We ran an independent-particle absorption spectrum (r²SCAN+rVV10, shifted to HSE06's gap) on SrSbSe2F (space group P21/c) and found that its birefringence Δn at 589 nm is 0.785, its index of refraction n for 589 nm light is 3.05 and its computed absorption onset offset E_onset − Eg is 0.02 eV.
We ran r2SCAN on GaHfF7 (space group Cmme) and found that its density is 5.95 g/cm3, its ΔE vs. competing phases is 29 meV atom⁻¹ and its cohesive energy (E_coh) is 5.23 eV per atom.
We ran PBEsol on InWO3 (space group Pm-3m) and found that its V/N is 12.4 Å³/atom.
We ran r2SCAN on TiAl2Si (space group I-4m2) and found that its ρph(300 K) along the best-conducting direction (r2SCAN) is 28.76 μΩ·cm, its ratio of the largest to the smallest principal resistivity calculated with r2SCAN is 2.39, its electrical resistivity due to phonon scattering at 77 K, calculated with Ziman's formula and the r2SCAN functional is 2.27 μΩ·cm, its temperature coefficient of the phonon-limited resistivity at 300 K in r2SCAN is 0.433 % per K, its Drude mean free time of electrons at 300 K from the r2SCAN functional is 44.3 fs and its intraband plasma energy at the r2SCAN level is 1.76 eV.
We ran r2SCAN on Lu2Ir2Te (space group R-3m) and found that its RMS Fermi velocity vF,rms is 3.58 10⁵ m/s and its intermediate plasma frequency ωp normalized to the smallest ωp is 1.0.
When SnClF (space group Pnma) is calculated with optB86b-vdW, the net magnetic moment μ is 0.00 μ_B/atom.
When Li2ZrP2 (space group P-3m1) is calculated with HSE06+D3, the net magnetic moment μ is 0.00 μ_B/atom.
When NbH (space group Fm-3m) is calculated with PBE, the ΔEf is -0.12 eV per atom.
When SrSiN2 (space group R-3m) is calculated with r2SCAN, the DOS effective mass of electrons mde is 1.01 m_e, the m*e along the lightest axis is 0.41 m_e, the electron effective mass in the heaviest direction is 0.42 m_e, the vertical energy gap from the conduction band edge to the next band up is 3.14 eV, the hole DOS mass is 0.53 m_e and the hole effective mass in the lightest direction is 0.24 m_e.
When ScNi4H4 (space group I4/m) is calculated with r2SCAN, the computed band gap is 0.00 eV.
We ran phonons alone in r²SCAN, at 300 K on LiLaI2 (space group P-3m1) and found that its electron mean free path λ at 300 K (r2SCAN) is 8.2 nm.
We ran r²SCAN+rVV10 on LiTaOCl4 (space group C2/m) and found that its frequency of the lowest-lying optical mode is -52 cm^-1 and its wavenumber of the highest vibrational mode at the Brillouin zone center with TO–LO splitting is 782 cm^-1.
When CeCl2F6 (space group Imm2) is calculated with r²SCAN+rVV10, the net magnetic moment μ is 0.00 μ_B/atom.
We ran r²SCAN+rVV10 on NaPrCl4 (space group P3) and found that its V/N is 23.3 Å³/atom.
When Ti2MoIr (space group Fm-3m) is calculated with r2SCAN, the V/N is 15.0 Å³/atom.
When CsTlTe (space group P63mc) is calculated with r²SCAN with spin-orbit coupling, the VBM spin splitting (r2SCAN) is 276 meV, the spin splitting at the bottom of the conduction band with the r2SCAN meta-GGA is 0.000 meV, the r2SCAN Rashba coefficient αR at the CBM is 0.07 eV Å, the fraction of the CBM spin texture along a single axis (r2SCAN) is 50 % and the r2SCAN VBM valley splitting is 276 meV.
When Tl2ZnI4 (space group P21) is calculated with r2SCAN, the V/N is 41.0 Å³/atom. In the lab, it shows a volume of 38.66 Å³/atom (diffraction).
When Bi8GaB23S48 (space group P1) is calculated with r2SCAN, the density is 2.95 g/cm3, the ΔE vs. competing phases is 23 meV atom⁻¹ and the cohesive energy (E_coh) is 4.28 eV per atom.
We ran r²SCAN+rVV10 on PbCO3 (space group R3m) and found that its density is 6.95 g/cm3, its ΔE vs. competing phases is 11 meV atom⁻¹ and its cohesive energy (E_coh) is 5.39 eV per atom. In experiments on PbCO3 (Pnma), the cohesive energy is 2358.3 kJ/mol, or 4.8884 eV per atom (298 K). In experiments on PbCO3 (cerussite, Pnma), the density is 6.4 g/cm³.
When NaAu4Zn4 (space group P4/mbm) is calculated with r2SCAN, the highest Γ-point phonon frequency without LO–TO splitting is 212 cm^-1, the frequency of the lowest-lying optical mode is 14 cm^-1 and the ν(Na) for oscillation in unison with its own images is 145 cm^-1.
We ran DD-r²SCANH with spin-orbit coupling on Li2TaSbO6 (space group P2/c) and found that its computed band gap is 6.33 eV.
When Li2MgIn3 (space group Pmma) is calculated with r²SCAN, from the optical spectrum, the intraband plasma frequency is 5.81 eV.
We ran HSE06 on CeNbO4 (space group C2/c) and found that its computed band gap is 2.84 eV. In experiments on it, the band gap is 3.25 eV (monoclinic fergusonite, powder, 300 K, diffuse reflectance).
We ran r2SCAN on OsBe4Si (space group P-6m2) and found that its density is 7.60 g/cm3, its cohesive energy (E_coh) is 4.91 eV per atom and its total density of states (TDOS) at EF is 0.067 per eV per atom.